Computed values

## Pb₂TiTaO₆ (Fm-3m, no. 225), at a pressure of 4 GPa
MACE-MPA-0 (machine-learned potential) results
mean atomic volume: 12.9 A^3/atom

## zinc-blende SiGe (F-43m), +0.8% biaxial strain in the (110) plane
Tersoff (force field) results
mean atomic volume: 21.5 A^3/atom

## Co₂PF (R-3m, no. 166), at a pressure of 6 GPa
PET-OMAD-S (machine-learned potential) results
mean atomic volume: 9.7 A^3/atom

## Nb₂ZrMoO₈ (Pmm2, no. 25), +3% axial strain in the [010] direction
DFT-PBEsol results
mean atomic volume: 10.4 A^3/atom

## In₂GaP₂As (P3m1, no. 156), (10-10)-plane biaxial strain: +1%
PET-OMAD-S (machine-learned potential) results
mean atomic volume: 24.8 A^3/atom

## InAlPSb (Pmm2)
DFT-PBE results
mean atomic volume: 28.0 A^3/atom

## 2H-vanadium ditelluride
rev-vdW-DF2 results
mean atomic volume: 25.1 A^3/atom
lab value: VTe2 (C2/m): volume = 24.47 Å³/atom (diffraction)

## pyrite-type tin dioxide, (111)-plane biaxial strain: +1%
rigid-ion Morse (force field) results
mean atomic volume: 11.2 A^3/atom
lab value: unstrained SnO2 (P42/mnm): volume = 11.92 Å³/atom (diffraction)